First-principles data

- Cs2 Nb1 O6 Ta1 (space group P4/mmm): DFT (PBEsol) C$_{33}$ 368.6 GPa, C$_{44}$ 115.4 GPa, ν (Hill average) 0.229, polycrystalline P-wave velocity 6.773 km s⁻¹, transverse acoustic velocity v$_T$ in polycrystalline form 4.013 km s⁻¹, elastic Debye temperature θ$_D$ 552.2 K
- O$_6$Pb$_2$ScTa (space group P4/mmm, tetragonal): MACE-MPA-0 (machine-learned potential) (remark: without LO-TO splitting) maximum zone-center phonon frequency (no LO-TO splitting) 734 1/cm [observed: O6Pb2ScTa (Fm-3m): highest zone-centre phonon = 830 cm⁻¹ (Raman scattering)]
- BaO$_6$PbZr$_2$ (space group P4/mmm, tetragonal), -1% strain applied along the [100] axis: DFT (PBEsol) cell volume per atom 14.3 Å3/atom
- EuRh2Si (space group P63/mmc): PBE+U a-axis length 5.707 angstrom, c-axis lattice parameter 15.10 angstrom
- Sn (space group P6$_3$/mmc, hexagonal): PET-OMat-S (machine-learned potential) cell volume per atom 36.8 Å3/atom [observed: Sn (I41/amd): volume = 27.05 Å³/atom (diffraction)]
- ordered WS$_{0.5}$Se$_{1.5}$, 2D slab, uniaxial strain ε$_{yy}$ = +0.8%, y in-plane and ⊥ shortest lattice vector: DFT (r2SCAN) (remark: doubtful) VBM depth below vacuum 5.62 eV
- AuO$_2$Sc (space group P6$_3$/mmc, hexagonal), biaxial ε$_∥$ = +3%, (0001) plane: PET-OMat-S (machine-learned potential) E(ε) − E(0) 14.22 meV atom⁻¹, average in-plane stress (tensile positive) 5.166 GPa
- ordered Ba$_{0.5}$Sr$_{0.5}$HfO$_3$ (space group Pmm2, orthorhombic): DFT (PBE) enthalpy of formation -3.31 eV per atom
- AgHg (space group Pm$\bar{3}$m, cubic): PET-OMat-S (machine-learned potential) cell volume per atom 20.5 Å3/atom
- Hf2WMo3N6 (space group P3m1), at 1.5 GPa: WC DOS near E$_F$ (about ±0.4 eV) 0.398 states/eV per atom
- F$_2$HfI$_2$ (space group Cmmm, orthorhombic), at a pressure of 1.5 GPa: PBE+D3(BJ) (remark: doubtful) effective mass of electrons 1.11 m₀
- V3Co (space group Pm-3n), on the lattice of V3Rh: optB86b-vdW magnetic moment 0.00 Bohr magnetons per atom